[DFT (r2SCAN)] orthorhombic Sr2Ni2GeN (Immm, orthorhombic): atomic volume = 19.1 Å³/atom
[DFT (r2SCAN)] LaZnAl (Imm2): atomic volume = 23.0 Å³/atom
[r2SCAN+U+rVV10] monoclinic KCdMnBr5 (C2/c, monoclinic): atomic volume = 31.9 Å³/atom
[r2SCAN+U] trigonal Rb3Ce(PO4)2 (P-3m1, trigonal): atomic volume = 17.1 Å³/atom
[DFT (r2SCAN)] orthorhombic Ti6FeRu5 (Immm, orthorhombic): atomic volume = 14.2 Å³/atom
[DFT (r2SCAN)] Mg4AgIn3 (P4/mmm): atomic volume = 21.6 Å³/atom
[r2SCAN+rVV10] Ge3S2Cl2 (C2/m): atomic volume = 22.8 Å³/atom
[DFT (r2SCAN)] rhombohedral Mg16AgAl12 (R3m, rhombohedral): atomic volume = 19.5 Å³/atom
[DFT (r2SCAN)] orthorhombic Ra2Si5N8 (Pmn21, orthorhombic): atomic volume = 12.9 Å³/atom
[DFT (r2SCAN)] Mg2Pt3Al9 (Cmcm): atomic volume = 16.3 Å³/atom
[DFT (r2SCAN)] orthorhombic LaMg5Ni (Cmcm, orthorhombic): atomic volume = 22.3 Å³/atom
[r2SCAN+rVV10] orthorhombic K2LiBi (Cmcm, orthorhombic): atomic volume = 36.6 Å³/atom
[DFT (r2SCAN)] tetragonal CaPdIn3 (I4mm, tetragonal): atomic volume = 24.5 Å³/atom
[r2SCAN+rVV10] monoclinic Al2Te2BrCl (Cm, monoclinic): atomic volume = 31.9 Å³/atom
[DFT (r2SCAN)] tetragonal CaZr2H7 (I4mm, tetragonal): atomic volume = 9.1 Å³/atom
[DFT (r2SCAN)] orthorhombic V3Rh (Immm, orthorhombic): atomic volume = 13.2 Å³/atom [observed: V3Rh (Pm-3n): volume 13.54 Å³/atom (diffraction)]
[DFT (r2SCAN)] tetragonal Ce2PoO2 (I4/mmm, tetragonal): atomic volume = 22.3 Å³/atom
[DFT (r2SCAN)] monoclinic Ti3CO3 (P21/m, monoclinic): atomic volume = 10.6 Å³/atom
[DFT (r2SCAN)] Ca2Ni3IrGe4 (P-4m2): atomic volume = 16.4 Å³/atom
[DFT (r2SCAN)] hexagonal Ti2RhAuAl2 (P-6m2, hexagonal): atomic volume = 15.6 Å³/atom
[DFT (r2SCAN)] ZrGa2 (Cmmm): atomic volume = 17.7 Å³/atom [observed: volume 17.69 Å³/atom (diffraction)]
[DFT (r2SCAN)] tetragonal Ta4Nb3Pd (P4/mmm, tetragonal): atomic volume = 17.6 Å³/atom
[r2SCAN+rVV10] Tl3Y2USe6 (C2/m): atomic volume = 29.1 Å³/atom
[DFT (r2SCAN)] cubic Hf4Rh7Si6 (Im-3m, cubic): atomic volume = 15.0 Å³/atom